DFT results

BSb, germanium replacing boron (GeB) in a sheet, site fraction 1/16
functional: DFT (PBEsol)
VBM depth below vacuum: 4.71 eV

tetragonal γ-LiAlO2(001) surface, slab thickness = 7.8 Å
functional: HSE06@PBE
VBM depth below vacuum: 7.63 eV

GeBi2SeTe3 (space group R3m), sheet, 1 layer
functional: hybrid DFT (HSE06)
remark: doubtful: the step to a band edge, which was taken from another method's bands, may not hold here
VBM depth below vacuum: 4.77 eV

1T-HfSe2, two-dimensional structure, 2L
functional: DFT (LDA)
VBM depth below vacuum: 5.67 eV

strontium fluoride (SrF2), slab cut parallel to the (110) plane, thickness of about 8 Å, with substitution of the outermost Sr by Ca
functional: DFT (PBE)
VBM depth below vacuum: 6.85 eV

lanthanum scandium aluminum oxide (LaScAl2O6) (space group #44), (100) facet, slab thickness = 5.3 Å
functional: DFT (PBE)
remark: doubtful: the cells may differ in a second way, such as a distortion that only some of them made, so their differences needn't come from the stated change
VBM depth below vacuum: 4.87 eV

Ge2SSe (space group #26), two-dimensional structure, 2L
functional: optB86b-vdW
remark: doubtful
VBM depth below vacuum: 4.86 eV
measured: Ge2SSe (alloy, Pnma): ionisation energy 5.6 eV (XPS)

Al2O3 (space group R3m), (11-20) surface, 9.0 Å film
functional: DFT (r2SCAN)
VBM depth below vacuum: 6.96 eV

GaAlNP(11-20) surface (space group #156), slab thickness = 7.0 Å
functional: WC
VBM depth below vacuum: 5.30 eV

Ge2Si(001) surface (space group #63), film thickness: 16.4 Å, termination: H
functional: HSE06@PBE
VBM depth below vacuum: 4.55 eV

CuTaS3 (space group Pnma), (001) surface, 11.7 Å film
functional: DFT (PBEsol)
VBM depth below vacuum: 5.52 eV

Al2NP (space group R3m), (11-20) surface, 8.6 Å film
functional: DFT (PBEsol)
VBM depth below vacuum: 5.00 eV